First-principles data

Q: What does DFT-LDA give for the (110) surface of Ba5Ga2Bi5 (C2/m) (9.0 Å film)?
A: The work function is 2.62 eV.

Q: What does EAM (force field) give for a (100)-oriented PdAu4Ag3 surface (No. 139) (10.1-Å-thick slab)?
A: The γ_surf is 1.10 J/m2.

Task: estimate the HSE06 hybrid DFT result for CrSbS3 (chromium antimony trisulfide) (No. 62).
Answer: computed energy gap 1.76 eV
As measured, it has a band gap of 0.9 eV (resistivity against temperature).

Task: estimate the r2SCAN meta-GGA result for a (100)-oriented TaVGe surface (No. 129) (8.9-Å-thick slab).
Answer: near-Fermi-level density of states (DOS, window half-width ≈ 0.2 eV) 0.689 states/eV per atom

Task: estimate the BLYP result for Hf4GaSnN2 (No. 187).
Answer: near-Fermi-level density of states (DOS, window half-width ≈ 0.4 eV) 0.366 states/eV per atom

Task: estimate the DFT (PBEsol) result for a (100) film of SrPt2ZnGe (about 9 Å thick (on the ordered crystal's own axes), with Ni for the outermost Pt) (remark: doubtful).
Answer: near-Fermi-level density of states (DOS, window half-width ≈ 0.2 eV) 0.506 states/eV per atom

Task: estimate the r2SCAN meta-GGA result for Ti2V6C4AsP3 (Cm).
Answer: formation energy from the elements -0.87 eV/atom

Q: What does r2SCAN meta-GGA give for the (110) surface of Fe2CoPtNi2 (P4mm) (3.6 Å film)?
A: The computed energy gap is 0.00 eV.